Cs(PF6)He2 (space group Fm-3m)
functional: r²SCAN0
atomic volume: 19.5 Å3/atom

Fe2 O7 P2 (space group C2/m)
functional: r²SCAN+U
atomic volume: 11.1 Å3/atom
observed: Fe2 O7 P2 (P21/c): volume = 11.11 Å³/atom (298 K, diffraction)

SrCa2TeO6 (space group P21)
functional: DFT (r2SCAN)
magnetization M: 0.00 μB/atom

Ni2GaOF5 (space group Pmn21)
functional: r²SCAN+U
magnetization M: 0.00 μB/atom

Cu2 O3 (space group R3̄c)
functional: r²SCAN+rVV10
magnetization M: 0.00 μB/atom

half-Heusler NaMgP (space group F-43m)
functional: r²SCANh
atomic volume: 21.0 Å3/atom

C2 V1 W1 (space group P6₃/mmc)
functional: DFT (r2SCAN)
atomic volume: 9.7 Å3/atom

Al1 Ge2 Y2 (space group Immm)
functional: DFT-PBE
magnetization M: 0.00 μB/atom

I5 La1 (space group I4₁22)
functional: DFT (r2SCAN)
magnetization M: 0.00 μB/atom

Be1 Ga1 Os2 V4 (space group Pm)
functional: DFT (r2SCAN)
ρ: 10.75 g/cc
E_compound − E_competing phases: 45 meV atom⁻¹
cohesive energy E_c: 5.53 eV atom⁻¹
DOS at E_F: 0.49 per eV per atom

Cs5 Gd1 Te4 (space group I4̄)
functional: DFT-PBE
atomic volume: 64.3 Å3/atom

RbLu2TaO6 (space group P21)
functional: hybrid DFT (HSE06)
theoretical bandgap energy: 5.70 eV

gray As
functional: DFT-PBE
magnetization M: 0.00 μB/atom

Co1 Fe2 Se4 (space group Pban)
functional: DFT (r2SCAN)
theoretical min. direct gap: 0.79 eV

beta-RbCrCl₃
functional: r²SCAN+U
atomic volume: 27.1 Å3/atom

Ag1 Na3 S2 (space group R3̄c)
functional: DFT (r2SCAN)
formation energy per atom: -0.99 eV atom⁻¹

Au2 Yb1 (space group I4/mmm)
functional: DFT (r2SCAN)
formation energy per atom: -0.82 eV atom⁻¹

ScSn2NbO6 (space group P-31c)
functional: r²SCAN+rVV10
atomic volume: 16.4 Å3/atom

O3 Te1 Zr2 (space group P4/nmm)
functional: r²SCAN+rVV10
magnetization M: 0.00 μB/atom

B3 Lu5 O12 (space group P6₃/m)
functional: PBE0
formation energy per atom: -3.22 eV atom⁻¹

Ac2 Cs1 Cu1 Se4 (space group Cmcm)
functional: r²SCAN+rVV10
magnetization M: 0.00 μB/atom

alpha-CoSO₄
functional: DFT (r2SCAN)
largest atomic magnetic moment: 2.57 μ_B
volume magnetization μ_0M: 0.00 T
magnetic energy difference ΔE = E_other − E_FM (lowest-energy other order): -12 meV per magnetic atom
observed: ordered moment = 3.3 μB (CrVO4 type, for Co)

F8 K3 Ni2 (space group Cmmm)
functional: r²SCAN+U
formation energy per atom: -2.59 eV atom⁻¹

Bi1 I1 (space group P2₁/m)
functional: mBJ
theoretical minimum direct gap minus fundamental gap with the modified Becke–Johnson potential: 0.00 eV

Ni1 Sn1 Te1 (space group Pmn2₁)
functional: DFT (r2SCAN)
ρ: 7.81 g/cc
E_compound − E_competing phases: 9 meV atom⁻¹
cohesive energy E_c: 3.64 eV atom⁻¹
DOS at E_F: 0.39 per eV per atom

SrSnN2 (space group R-3m)
functional: hybrid DFT (HSE06)
theoretical bandgap energy: 2.29 eV

Pb1 Rh1 Zr1 (space group F4̄3m)
functional: DFT (r2SCAN)
atomic volume: 22.0 Å3/atom

Ra2CoF6 (space group I4/mmm)
functional: r²SCAN linear response
magnon bandwidth from linear-response theory: 34 meV
θ_CW (linear response): -190 K
spin-wave speed c from linear-response exchange parameters: 15.2 km/s

Ca1 Ga4 Ti2 (space group I4/mmm)
functional: DFT (r2SCAN)
remark: the magnetic order is undecided
largest atomic magnetic moment: 0.90 μ_B
volume magnetization μ_0M: 0.23 T
Fermi-level spin polarization magnitude: 15 %
magnetic energy difference ΔE = E_other − E_FM (lowest-energy other order): 2 meV per magnetic atom

Mn1 O4 V2 (space group I4₁/amd)
functional: DFT (r2SCAN)
formation energy per atom: -2.48 eV atom⁻¹

MnPtBe (space group P63/mmc)
functional: DFT (r2SCAN)
formation energy per atom: -0.57 eV atom⁻¹

Ni3O4 (space group Cmmm)
functional: DFT (r2SCAN)
largest atomic magnetic moment: 1.58 μ_B
volume magnetization μ_0M: 0.00 T